Simulation summary

formula; space group; theory; volume per atom [A^3/atom]; experiment
CdGe2O6Zn; R-3; r2SCAN; 10.6; -
half-Heusler PtScSn; -; r2SCAN; 21.6; PtScSn (P-62c): volume = 19.13 Å³/atom (diffraction)
AlReSi; I4mm; PBEsol; 13.4; -
Mg6O78OsTe35; P1; r2SCAN; 14.3; -